Simulation summary

AgTaWMo in Pm, no. 6 by PBEsol (remark: without LO-TO splitting) => highest-frequency Γ mode without LO–TO splitting 207 1/cm
Ag8CuNi in Cmmm, +1.5% biaxial strain in the (001) plane by EAM (force field) (remark: without LO-TO splitting) => highest-frequency Γ mode without LO–TO splitting 194 1/cm
ordered Ga$_{0.5}$Al$_{0.5}$Se in P$\bar{6}$m2, no. 187, using the GaAlTe$_{2}$ cell parameters by vdW-DF2 (remark: without LO-TO splitting) => highest-frequency Γ mode without LO–TO splitting 373 1/cm
roquesite (CuInS$_{2}$), -2% equibiaxial strain in (100) by PBEsol (remark: without LO-TO splitting) => highest-frequency Γ mode without LO–TO splitting 325 1/cm; vs observed: unstrained CuInS2 (I-42d): highest zone-centre phonon = 328 cm⁻¹ (infrared spectroscopy)
CSi4 in C2/m by PET-OMAD-S (machine-learned potential) (remark: without LO-TO splitting) => highest-frequency Γ mode without LO–TO splitting 717 1/cm
In3AlP2Sb2 in P3m1 by HSE06 (remark: without LO-TO splitting) => highest-frequency Γ mode without LO–TO splitting 414 1/cm
Sr2SnPbSi in Pm, -2.4% biaxial strain in the (010) plane by PBEsol (remark: without LO-TO splitting) => highest-frequency Γ mode without LO–TO splitting 297 1/cm
MgScS$_{2}$ in R$\bar{3}$m, no. 166 by r2SCAN (remark: without LO-TO splitting) => highest-frequency Γ mode without LO–TO splitting 316 1/cm
HfFeIrIn in F-43m, +2.4% biaxial strain in the (110) plane by PET-MAD-S 1.6 (machine-learned potential) (remark: without LO-TO splitting) => highest-frequency Γ mode without LO–TO splitting 218 1/cm
Ba$_{2}$LaBiO$_{6}$ in C2/m, no. 12, uniaxial strain ∥ [010]: -4.5% by r2SCAN (remark: without LO-TO splitting) => highest-frequency Γ mode without LO–TO splitting 666 1/cm
SnHgS$_{2}$ in R3m, no. 160 by r2SCAN (remark: without LO-TO splitting) => highest-frequency Γ mode without LO–TO splitting 286 1/cm
InSn in P4/mmm by AM05 (remark: without LO-TO splitting) => highest-frequency Γ mode without LO–TO splitting 94 1/cm
K$_{2}$SnSe$_{3}$ in P$\bar{1}$, no. 2, -1% equibiaxial strain in (001) by r2SCAN (remark: without LO-TO splitting) => highest-frequency Γ mode without LO–TO splitting 267 1/cm
MgCdZn3S5 in R3m, +2% biaxial strain in the (0001) plane by PBEsol (remark: without LO-TO splitting) => highest-frequency Γ mode without LO–TO splitting 381 1/cm
Sn$_{4}$Ge$_{7}$C in P3m1, no. 156 by PET-OMat-S (machine-learned potential) (remark: without LO-TO splitting) => highest-frequency Γ mode without LO–TO splitting 524 1/cm
PtAl5 in P-3m1, on the lattice of NiAl5 by PET-OMat-S (machine-learned potential) (remark: without LO-TO splitting) => highest-frequency Γ mode without LO–TO splitting 383 1/cm
B2 CoGa by LDA (remark: without LO-TO splitting) => highest-frequency Γ mode without LO–TO splitting 251 1/cm
In$_{2}$S in Cmcm, no. 63 by HSE12s (remark: without LO-TO splitting) => highest-frequency Γ mode without LO–TO splitting 155 1/cm
CsRbIn$_{2}$Cl$_{6}$ in Cm, no. 8 by PET-OMAD-S+D3(BJ) (machine-learned potential) (remark: without LO-TO splitting) => highest-frequency Γ mode without LO–TO splitting 308 1/cm
Pd$_{2}$Cu in I4/mmm, no. 139, using the Au$_{2}$Cu cell parameters by PBEsol (remark: without LO-TO splitting) => highest-frequency Γ mode without LO–TO splitting 173 1/cm
ordered GaP$_{0.2}$Sb$_{0.8}$ in R3m, no. 160 by PET-OMat-S (machine-learned potential) (remark: without LO-TO splitting) => highest-frequency Γ mode without LO–TO splitting 325 1/cm
γ-MoC in P-6m2, +2% biaxial strain in the (0001) plane, other dimensions held by r2SCAN (remark: without LO-TO splitting) => highest-frequency Γ mode without LO–TO splitting 570 1/cm
famatinite Cu3SbS4 in I-42m by optB88-vdW (remark: without LO-TO splitting) => highest-frequency Γ mode without LO–TO splitting 288 1/cm; vs observed: Cu3SbS4 (I-42m): highest zone-centre phonon = 344 cm⁻¹ (film, Raman)
B$_{3}$GaAs$_{4}$ in P3m1, no. 156 by SevenNet-0 (machine-learned potential) (remark: without LO-TO splitting) => highest-frequency Γ mode without LO–TO splitting 617 1/cm
Hg$_{2}$Zn$_{2}$Se$_{3}$Te in Cm, no. 8, -2.4% equibiaxial strain in (001) by r2SCAN (remark: without LO-TO splitting) => highest-frequency Γ mode without LO–TO splitting 219 1/cm
Ta$_{2}$W$_{3}$Mn in R$\bar{3}$m, no. 166, using the Ta$_{2}$V$_{3}$Mn cell parameters by r2SCAN (remark: without LO-TO splitting) => highest-frequency Γ mode without LO–TO splitting 400 1/cm
ZrRu$_{2}$Sb in P4/mmm, no. 123 by PET-MAD-S 1.6 (machine-learned potential) (remark: without LO-TO splitting) => highest-frequency Γ mode without LO–TO splitting 206 1/cm
YNi$_{3}$Zn$_{2}$ in P6/mmm, no. 191 by MACE-MPA-0 (machine-learned potential) (remark: without LO-TO splitting) => highest-frequency Γ mode without LO–TO splitting 275 1/cm
CdHg$_{3}$ZnSe$_{5}$ in Imm2, no. 44 by PBEsol (remark: without LO-TO splitting) => highest-frequency Γ mode without LO–TO splitting 199 1/cm
TaNb$_{2}$Sb$_{3}$ in Imm2, no. 44, at 3 GPa by r2SCAN (remark: without LO-TO splitting) => highest-frequency Γ mode without LO–TO splitting 245 1/cm
Ca$_{2}$Sb$_{2}$O$_{7}$ in C2/m, no. 12 by r2SCAN (remark: without LO-TO splitting) => highest-frequency Γ mode without LO–TO splitting 851 1/cm
CdCoNiPb in F$\bar{4}$3m, no. 216 by SevenNet-0 (machine-learned potential) (remark: without LO-TO splitting) => highest-frequency Γ mode without LO–TO splitting 146 1/cm